PET-OMat-S (machine-learned potential) gives tetragonal Ti8Mn2CoRh5 (I4/mmm) a modulus of rigidity (Hill average) of 48.42 GPa, a Hill-averaged Young's modulus of 133.1 GPa, a maximum zone-centre vibrational frequency of the computational cell of 335.2 cm-1, a mixing enthalpy with respect to P4/mmm Ti4MnRh3 and P4/mmm Ti4MnCo3 of -0.372 meV/atom, a ν_VRH of 0.374 and a longitudinal wave velocity of the polycrystalline aggregate of 5.579 km/s.

PET-OMAD-S (machine-learned potential) predicts that tetragonal Ta5W4 (I4/mmm) has a modulus of rigidity (Hill average) of 68.73 GPa, a Hill-averaged Young's modulus of 186.7 GPa, an elastic stiffness c11 of 308.0 GPa, an elastic stiffness c12 of 174.9 GPa, an elastic stiffness c13 of 172.7 GPa and an elastic stiffness c33 of 320.6 GPa.

When V (Im-3m) is measured, the shear modulus is 46.7 GPa (A2), the Young's modulus is 128 GPa (293 K), the C11 is 228 GPa (single crystal, 298 K, adiabatic), the C12 is 119 GPa (single crystal, 300 K), the C44 is 42.6 GPa (cubic, single crystal, 293 K) and the Poisson's ratio is 0.36 (293 K). PET-OMat-S (machine-learned potential) gives cubic V (Im-3m) a modulus of rigidity (Hill average) of 11.83 GPa, a Hill-averaged Young's modulus of 34.67 GPa, an elastic stiffness c11 of 236.2 GPa, an elastic stiffness c12 of 130.8 GPa, an elastic stiffness c44 of 1.16 GPa and a ν_VRH of 0.465.

PET-OMAD-S (machine-learned potential) gives tetragonal La5RuSe4 (I4/m) a modulus of rigidity (Hill average) of 21.68 GPa, a Hill-averaged Young's modulus of 58.59 GPa, an elastic stiffness c11 of 127.1 GPa, an elastic stiffness c12 of 46.88 GPa, an elastic stiffness c13 of 26.38 GPa and an elastic stiffness c33 of 137.0 GPa.

MACE-MPA-0+D3(BJ) (machine-learned potential) gives tetragonal MgSnN2 (I-42d) a modulus of rigidity (Hill average) of 53.72 GPa, a Hill-averaged Young's modulus of 143.2 GPa, an elastic stiffness c11 of 173.7 GPa, an elastic stiffness c12 of 121.2 GPa, an elastic stiffness c13 of 127.0 GPa and an elastic stiffness c33 of 193.3 GPa.

PET-OMat-S (machine-learned potential) gives cubic Mn2FeAs (F-43m) a modulus of rigidity (Hill average) of 73.69 GPa, a Hill-averaged Young's modulus of 195.3 GPa, an elastic stiffness c11 of 257.7 GPa, an elastic stiffness c12 of 151.0 GPa, an elastic stiffness c44 of 91.47 GPa and a ν_VRH of 0.326.

PET-OMat-S (machine-learned potential) predicts that orthorhombic PdAu2Al6 (Immm) has a modulus of rigidity (Hill average) of 15.03 GPa, a Hill-averaged Young's modulus of 43.02 GPa, a ν_VRH of 0.431, a longitudinal wave velocity of the polycrystalline aggregate of 4.290 km/s, an aggregate shear-wave velocity V_S of 1.496 km/s and a Debye temperature Θ_D from the average sound velocity of 192.5 K.

PET-OMat-S (machine-learned potential) gives tetragonal LaPtAuSi2 (P4/nmm) a modulus of rigidity (Hill average) of 55.19 GPa, a Hill-averaged Young's modulus of 144.2 GPa, an elastic stiffness c11 of 192.5 GPa, an elastic stiffness c12 of 74.09 GPa, an elastic stiffness c13 of 95.77 GPa and an elastic stiffness c33 of 201.0 GPa.

r2SCAN+D3(BJ) gives monoclinic Sb2Te2Se3 (C2/m) a modulus of rigidity (Hill average) of 9.74 GPa, a Hill-averaged Young's modulus of 23.55 GPa, a maximum zone-centre vibrational frequency of the computational cell of 227.3 cm-1 and a ν_VRH of 0.208.

PET-OMAD-S (machine-learned potential) gives tetragonal Zr2NbSi2 (P4/mbm) a modulus of rigidity (Hill average) of 78.19 GPa, a Hill-averaged Young's modulus of 197.7 GPa, an elastic stiffness c11 of 244.9 GPa, an elastic stiffness c12 of 103.1 GPa, an elastic stiffness c13 of 97.20 GPa and an elastic stiffness c33 of 186.6 GPa.

PET-MAD-S 1.6 (machine-learned potential) predicts that Hf2AlC MAX phase (P63/mmc) has a modulus of rigidity (Hill average) of 112.9 GPa, a Hill-averaged Young's modulus of 263.9 GPa, an elastic stiffness c11 of 291.4 GPa, an elastic stiffness c12 of 49.65 GPa, an elastic stiffness c13 of 65.91 GPa and an elastic stiffness c33 of 250.2 GPa.

PET-MAD-S 1.6 (machine-learned potential) predicts that tetragonal Ta3Ag2 (I4/mmm) has a modulus of rigidity (Hill average) of 48.48 GPa, a Hill-averaged Young's modulus of 131.1 GPa, an elastic stiffness c11 of 180.6 GPa, an elastic stiffness c12 of 144.8 GPa, an elastic stiffness c13 of 119.6 GPa and an elastic stiffness c33 of 200.2 GPa.

SevenNet-0 (machine-learned potential) gives triclinic MoWIn2O8 (P-1) a modulus of rigidity (Hill average) of 60.18 GPa, a Hill-averaged Young's modulus of 160.6 GPa, a maximum zone-centre vibrational frequency of the computational cell of 807.5 cm-1, a mixing enthalpy with respect to P21/c WInO4 and P21/c MoInO4 of -25.93 meV/atom, a ν_VRH of 0.334 and a longitudinal wave velocity of the polycrystalline aggregate of 5.902 km/s.

PET-MAD-S 1.6 (machine-learned potential) predicts that Pt4CuGa (C2/m) has a modulus of rigidity (Hill average) of 65.71 GPa, a Hill-averaged Young's modulus of 177.6 GPa, a ν_VRH of 0.352, a longitudinal wave velocity of the polycrystalline aggregate of 4.050 km/s, an aggregate shear-wave velocity V_S of 1.938 km/s and a Debye temperature Θ_D from the average sound velocity of 266.4 K.

EAM (force field) predicts that Fe6Pd3PtNi4 (P1) has a modulus of rigidity (Hill average) of 44.88 GPa, a Hill-averaged Young's modulus of 122.5 GPa, a maximum zone-centre vibrational frequency of the computational cell of 263.5 cm-1, a mixing enthalpy with respect to C2/m Fe3Pt2Ni2 and C2/m Fe3Pd2Ni2 of 10.64 meV/atom, a ν_VRH of 0.365 and a longitudinal wave velocity of the polycrystalline aggregate of 4.494 km/s.

MACE-MPA-0 (machine-learned potential) gives MoWNi6Ga4 (I4/mmm) a modulus of rigidity (Hill average) of 61.53 GPa, a Hill-averaged Young's modulus of 166.8 GPa, a maximum zone-centre vibrational frequency of the computational cell of 241.9 cm-1, a mixing enthalpy with respect to P4/mmm WNi3Ga2 and P4/mmm MoNi3Ga2 of -3.522 meV/atom, a ν_VRH of 0.355 and a longitudinal wave velocity of the polycrystalline aggregate of 5.236 km/s.

MACE-MPA-0 (machine-learned potential) predicts that tetragonal IrPdNi4Ge4Si2 (I4mm) has a modulus of rigidity (Hill average) of 37.57 GPa, a Hill-averaged Young's modulus of 102.5 GPa, a maximum zone-centre vibrational frequency of the computational cell of 295.2 cm-1, a mixing enthalpy with respect to P4mm PdNi2Ge2Si and P4mm IrNi2Ge2Si of -2.434 meV/atom, a ν_VRH of 0.364 and a longitudinal wave velocity of the polycrystalline aggregate of 4.500 km/s.

r²SCAN gives monoclinic RbTlIn2Cl4 (P2/m) a modulus of rigidity (Hill average) of 6.09 GPa, a Hill-averaged Young's modulus of 16.66 GPa, a maximum zone-centre vibrational frequency of the computational cell of 149.2 cm-1, a ν_VRH of 0.367, a longitudinal wave velocity of the polycrystalline aggregate of 2.661 km/s and an aggregate shear-wave velocity V_S of 1.222 km/s.

EAM (force field) predicts that tetragonal Co4PtNi4 (I4/mmm) has a modulus of rigidity (Hill average) of 68.02 GPa, a Hill-averaged Young's modulus of 181.8 GPa, an elastic stiffness c11 of 301.8 GPa, an elastic stiffness c12 of 94.90 GPa, an elastic stiffness c13 of 161.5 GPa and an elastic stiffness c33 of 229.2 GPa.

rigid-ion Morse (force field) gives Ba2SrMg3O6 (C2) a modulus of rigidity (Hill average) of 25.17 GPa, a Hill-averaged Young's modulus of 67.41 GPa, a maximum zone-centre vibrational frequency of the computational cell of 676.4 cm-1, a mixing enthalpy with respect to P3121 BaMgO2 and P3121 SrMgO2 of -0.714 meV/atom, a ν_VRH of 0.339 and a longitudinal wave velocity of the polycrystalline aggregate of 4.851 km/s.

EAM (force field) predicts that rhombohedral CoPt2Cu2 (R3m) has a modulus of rigidity (Hill average) of 49.78 GPa, a Hill-averaged Young's modulus of 136.5 GPa, an elastic stiffness c11 of 274.6 GPa, an elastic stiffness c12 of 153.3 GPa, an elastic stiffness c13 of 118.9 GPa and an elastic stiffness c33 of 263.9 GPa.

GGA-PBEsol predicts that Mg3CdZn2Te6 (Cm) has a modulus of rigidity (Hill average) of 14.89 GPa, a Hill-averaged Young's modulus of 39.82 GPa and a ν_VRH of 0.337.

SevenNet-l3i5 (machine-learned potential) predicts that triclinic RuCo3Ni2Cu2 (P-1) has a modulus of rigidity (Hill average) of 75.79 GPa, a Hill-averaged Young's modulus of 204.2 GPa, a maximum zone-centre vibrational frequency of the computational cell of 294.5 cm-1, a mixing enthalpy with respect to Immm RuNi5Cu2 and Immm RuCo5Cu2 of 0.140 meV/atom, a ν_VRH of 0.347 and a longitudinal wave velocity of the polycrystalline aggregate of 5.855 km/s.

r2SCAN+D3(BJ) predicts that monoclinic In3GaTe2S2 (Pm) has a modulus of rigidity (Hill average) of 13.94 GPa, a Hill-averaged Young's modulus of 35.62 GPa, a mixing enthalpy with respect to R3m Ga2TeS and R3m In2TeS of 36.35 meV/atom and a ν_VRH of 0.278.